Calculations on Ba2BC2N2(CN) (space group P21/m) with r2SCAN yield a volume of 19.1 Å^3/atom.
With r²SCAN+rVV10, we obtain for MgMoTeO6 (space group P21212) a volume of 12.9 Å^3/atom. In the lab, it shows a volume of 13.12 Å³/atom (296 K, diffraction).
Calculations on Mn5Ni3As4 (space group Pm) with r2SCAN yield a volume of 14.3 Å^3/atom.
Calculations on NiTiF6 (space group R-3) with r²SCAN+U yield a volume of 12.6 Å^3/atom.
Calculations on Rb2NiPdF6 (space group P4/mmm) with r²SCAN+U yield a volume of 14.7 Å^3/atom.
Calculations on Ba2SbI (space group Fd-3m) with r²SCAN+rVV10 yield a volume of 45.2 Å^3/atom.
Calculations on NaFe2O2N (space group P21) with r2SCAN yield a volume of 12.7 Å^3/atom.
Calculations on Ti3Sn (space group Cmcm) with r2SCAN yield a volume of 17.8 Å^3/atom.
With r²SCAN+U, we obtain for Co8O2(AsO6)(AsO4)2 (space group P-1) a volume of 10.8 Å^3/atom.
Calculations on Lu3RhAg2Sn3 (space group P-62m) with r2SCAN yield a volume of 21.5 Å^3/atom.
Calculations on In(TeO3)F (space group P21/c) with r²SCAN+rVV10 yield a volume of 13.9 Å^3/atom. In the lab, it shows a volume of 14.35 Å³/atom (293 K, diffraction).
Calculations on Na2Li2BaTe3 (space group P4mm) with HSEsol yield a volume of 28.7 Å^3/atom.